Simulation summary

## CdZr3S (Cmcm)
GGA-PBEsol results
bulk modulus B: 117 GPa

## monoclinic Pd<sub>3</sub>TaTeSe<sub>7</sub> (Pm, no. 6)
rVV10 results
calculated E<sub>g</sub>: 0.00 eV

## body-centered cubic P
vdW-DF2 results
atomic volume: 17.7 Å^3/atom
experiment: P (Cmce): volume 19.03 Å³/atom (293 K, diffraction)

## orthorhombic Mg<sub>2</sub>FePN<sub>4</sub> (Fmm2, no. 42)
optB86b-vdW results
density of states within about 0.4 eV of the Fermi energy: 0.315 states/eV per atom
largest atomic spin magnetic moment: 3.384 μB

## rhombohedral Sc<sub>2</sub>InSbO<sub>6</sub> (R3, no. 146)
SevenNet-0 (machine-learned potential) results
bulk modulus B: 117 GPa

## GaBN2 (P3m1), +2% biaxial strain in the (0001) plane, other dimensions held
HSE results
calculated E<sub>g</sub>: 4.70 eV

## HfPtS4 (P-3m1)
r2SCAN+D3(BJ) results
calculated E<sub>g</sub>: 0.62 eV

## tetragonal SbAsSe (P4/nmm, no. 129)
mBEEF results
enthalpy of formation: 0.16 eV/atom

## hexagonal SrPdAl (P-62m, no. 189)
PET-OMat-S (machine-learned potential) results
atomic volume: 22.8 Å^3/atom

## rhombohedral Y<sub>3</sub>AlTe<sub>6</sub> (R-3, no. 148)
HSEsol results
calculated smallest direct gap: 1.667 eV

## CoAlF6 (R-3, #148)
GGA-PBEsol results
near-E<sub>F</sub> spin polarization: -100 %
largest atomic spin magnetic moment: 3.127 μB

## Pb3Hg2S2Te3 (Cm), +1.6% uniaxial strain along [010], other dimensions held
GGA-PBEsol results
mean nearest-neighbour (NN) spacing: 2.827 angstrom
shortest Te–X distance (X in the first shell): 2.746 angstrom